MgS (P63mc), neutral Mg vacancy (site 2 of 4), 48-atom cell / DFT-PBE / cell spin magnetic moment: 2 μB / maximum atom-resolved spin moment: 0.456 μB
W3MoSi8 (C2/m) / r2SCAN+SOC / density of states within about 0.4 eV of the Fermi energy: 0.099 states/eV per atom
BiNa (P4/mmm), (1 1 0) face, 14.4 Å thick film / PET-OMat-S (machine-learned potential) / γ_surf: 0.20 J/m2
chalcopyrite silver aluminium telluride / DFT-PBEsol / ΔE_f: -0.30 eV per atom
Cu5Zn2 (R-3m), (11-20) surface, 6.6 Å film / DFT-r2SCAN / density of states within about 0.2 eV of the Fermi energy: 0.371 states/eV per atom
AlAuSe₂ (Pmn2₁), freestanding sheet, 1L / PBE+D3 (remark: doubtful: it includes the strain energy of another functional's geometry) / ΔE_f: -0.29 eV per atom
O₆ReW (Fm3̄m), Ta-for-W substitution (Ta_W), 1/4 substitution / DFT-r2SCAN (remark: doubtful) / substitution energy: -1.79 eV
molybdenum mononitride (MoN) (P6₃/mmc), (101̄0) face, 4.9 Å thick film / DFT-PBEsol / density of states within about 0.2 eV of the Fermi energy: 0.533 states/eV per atom
Ni₅Pd (C2/m), (1 0 0) face, 7.5 Å thick film / DFT-PBEsol / γ_surf: 2.44 J/m2
HgNa₂O₂ (I4/mmm), (1 1 0) face, 4.9 Å thick film / HSE06@PBE / E_vac − E_CBM: 2.58 eV
hafnium mononitride (HfN) (P6₃/mmc) / SevenNet-l3i5 (machine-learned potential) / mean atomic volume: 11.7 Å³ per atom; vs observed: HfN (Fm-3m): volume 11.53 Å³/atom (diffraction)
matlockite-type BrFSr (P4/nmm), (1 0 0) face, 8.4 Å thick film / PET-MAD-S 1.6 (machine-learned potential) / γ_surf: 0.52 J/m2
CNV₂ (P4/mmm), (1 1 0) face, 6.2 Å thick film / DFT-PBE / vacuum work function: 3.96 eV
As₂KMn₂ (I4/mmm) / DFT-r2SCAN / maximum atom-resolved spin moment: 3.517 μB
AsSiTa (P4/nmm) / DFT-PBEsol / ΔE_f: -0.59 eV per atom
Hf3Zr2N5 (Immm) / DFT-PBEsol / density of states within about 0.2 eV of the Fermi energy: 0.295 states/eV per atom / G_H: 166.1 GPa / Young's modulus E in the Hill approximation: 416.6 GPa / Poisson's ratio (Voigt–Reuss–Hill average): 0.254 / polycrystalline longitudinal sound velocity: 6.661 km/s / v_t (polycrystal): 3.823 km/s
CrN₄Ti₃ (P4/mmm), S-for-N substitution (S_N) (next to 1 Cr and 5 Ti), 1/16 substitution / DFT-PBEsol / density of states within about 0.4 eV of the Fermi energy: 0.446 states/eV per atom / spin polarization near the Fermi level: -0.44 % / cell spin magnetic moment: 0.421 μB / maximum atom-resolved spin moment: 2.233 μB
Mg2SnSiN4 (I-4) / DFT (LDA) / lattice constant a: 4.670 angstrom / lattice constant c: 8.758 angstrom
gallium bismuthide (GaBi) (P4/nmm) / DFT (LDA) / density of states within about 0.4 eV of the Fermi energy: 0.326 states/eV per atom
Nb4Ta2C3 (C2/m), (110) surface, 9.2 Å film / PET-OMat-S (machine-learned potential) / γ_surf: 2.99 J/m2
PdSe₅Ta₂ (Cmcm) / r2SCAN+D3(BJ) / mean atomic volume: 22.9 Å³ per atom
As₃Ga₂In₂N (Pm) / revPBE (remark: doubtful: it includes the strain energy of another functional's geometry) / energy of mixing ΔE_mix (reference states: InGaN₂ and InGaAs₂, both in space group Pmc21): 114.5 meV atom⁻¹
Sn3S4TeSe (P3m1) / PBE+D3(BJ) / ΔE_f: -0.41 eV per atom
body-centered cubic molybdenum, (0 0 1) face, 7.9 Å thick film / PW91 (remark: doubtful: it includes the strain energy of another functional's geometry) / γ_surf: 3.29 J/m2; vs observed: Mo (Im-3m): mean surface energy 3 J/m²
HfZrTi2Ge4Si4 (C222) / DFT-PBEsol / density of states within about 0.4 eV of the Fermi energy: 0.351 states/eV per atom / energy of mixing ΔE_mix (reference states: ZrTiGe₂Si₂ and HfTiGe₂Si₂, both in space group F222): 0.008 meV atom⁻¹
Hf3Ge2 (P4/mbm), (100) surface, 10.7 Å film / DFT-PBE / vacuum work function: 3.95 eV
phenacite-type germanium(IV) nitride, (0001) face, 6.2 Å thick film / PET-OMAD-S (machine-learned potential) / γ_surf: 2.03 J/m2
TiW (Cmmm), (0 1 0) face, 11.4 Å thick film / PBE+rVV10L / vacuum work function: 4.69 eV
zirconium silicon sulfide (ZrSiS) (P4/nmm), (1 0 0) face, 8.8 Å thick film / PET-MAD-S 1.6 (machine-learned potential) / γ_surf: 1.79 J/m2
Cu₆S₅Se (P3m1), neutral vacancy on the Cu sublattice (V_Cu) (site 6 of 6), 36-site supercell / DFT-PBE / density of states within about 0.4 eV of the Fermi energy: 0.407 states/eV per atom
AsIn₂P (P3m1), (112̄0) face, 8.4 Å thick film / DFT-PBE / E_vac − E_CBM: 3.70 eV
MgSSeZn (P3m1), (112̄0) face, 6.0 Å thick film / HSE06@PBE / calculated direct gap E_g,dir: 3.680 eV